compound & symmetry & case & theory & remark & result & experiment \\
\hline
Mn₃InC & Pm3̄m & - & PBE & doubtful & formation energy -0.02 eV/atom & - \\
normal spinel Mg₂TiO₄ & Fd3̄m & - & rigid-ion Morse (force field) & - & volume 10.8 Å³/atom & - \\
InAlBi2 & R3m & - & PBEsol & - & density 6.660 g/cm³; mean distance to the nearest neighbour 2.789 Å; lattice constant a 4.621 Å; lattice constant c 22.64 Å; mean distance from the Bi site to its 4 nearest neighbours 2.831 Å & - \\
Ga₂AlP₂N & P3m1 & -1.5% biaxial strain in the (11-20) plane, other dimensions held & PBEsol & - & mean distance to the nearest neighbour 2.110 Å; shortest distance from N to its first shell of neighbours 1.870 Å; longest distance from N to its first shell of neighbours 1.870 Å & - \\
PbSrHf₂O₆ & Fm3̄m & - & LDA & - & lowest optical phonon at the zone centre (negative if imaginary) -182.1 cm⁻¹; mean electronic relative permittivity 5.575; long-wavelength refractive index (mean over directions) 2.361; birefringence (extraordinary less ordinary index) 0.000 & - \\
TlInClBr & P4mm & +2% uniaxial strain along [001] & GW (G0W0@PBE) & doubtful: the step to a band edge, which was taken from another method's bands, may not hold here & calculated smallest direct gap 2.997 eV & - \\
Ge₂Sb₂Te₅ & Cm & -2.4% uniaxial strain along [001] & HSE06 & - & calculated band gap 0.00 eV & unstrained Ge2Sb2Te5 (amorphous): optical gap 0.7 eV (Tauc gap, r = 2, approximate, Tauc plot) \\
InGa₃S₄ & P3m1 & +1.5% uniaxial strain along [1-100] & MACE-MPA-0+D3(BJ) (machine-learned potential) & - & volume 23.3 Å³/atom & - \\
Pt₃NiCu₈ & Pmmm & +1.5% uniaxial strain along [100], other dimensions held & MACE-MPA-0 (machine-learned potential) & - & energy relative to the unstrained cell 1.728 meV/atom; uniaxial stress, positive in tension 2.828 GPa & - \\
HgZnS₂ & P6₃mc & at 4.5 GPa & PBE & - & volume 21.8 Å³/atom & - \\
CuPt-ordered In2PAs & R3m & - & PBE+D3 & - & formation energy -0.25 eV/atom & - \\
TaS₂ & - & nanosheet, -0.8% biaxial strain in its plane & PBE & - & calculated band gap 0.00 eV & - \\
monoclinic HfO2 & P21/c & +3% uniaxial strain along [010] & PBE & - & volume 11.7 Å³/atom & unstrained HfO2 (P21/c): volume 11.53 Å³/atom (diffraction) \\
Ga2AsSb & Pmm2 & +1.2% biaxial strain in the (100) plane & PBE & - & energy relative to the unstrained cell 2.622 meV/atom; mean in-plane stress, positive in tension 1.362 GPa & - \\
MnPdF₄ & Cmmm & spins ferromagnetic & PBEsol & - & net magnetic moment 0.50 μB/atom & - \\
InGaPSb & P3m1 & at 3 GPa & HSE06+D3(BJ) & - & calculated band gap 0.86 eV & - \\
PbF₂ & P2₁2₁2₁ & - & PBEsol & doubtful & hole mass (harmonic mean over directions) 2.996 m_e & - \\
LaYAl₂O₆ & P4/mmm & - & PBE & doubtful & hole mass (harmonic mean over directions) 0.872 m_e & - \\
K₆TiVO₇ & Pc & - & PBE+U & - & largest spin moment on one atom 0.940 μB & - \\
γ-Ge3N4 & Fd-3m & - & PBE & - & mean electron effective mass 0.40 m_e & - \\
IrPdSi₂ & Pmn2₁ & - & LDA & - & density of states within about 0.2 eV of the Fermi level 0.190 states/eV per atom & - \\
La₂RuAlO₆ & P4/mmm & at 6 GPa & LDA & - & density of states within about 0.2 eV of the Fermi level 0.339 states/eV per atom & - \\
W₂GeSi₃ & Cm & -1% uniaxial strain along [001] & r2SCAN & - & lattice constant a 8.531 Å; lattice constant b 3.249 Å; lattice constant c 6.422 Å; density 10.56 g/cm³; mean distance to the nearest neighbour 2.599 Å; shortest distance from Si to its first shell of neighbours 2.584 Å & - \\
AuIn2Sn2 & Aea2 & +3% biaxial strain in the (001) plane & r2SCAN & doubtful & density of states within about 0.2 eV of the Fermi level 0.445 states/eV per atom & - \\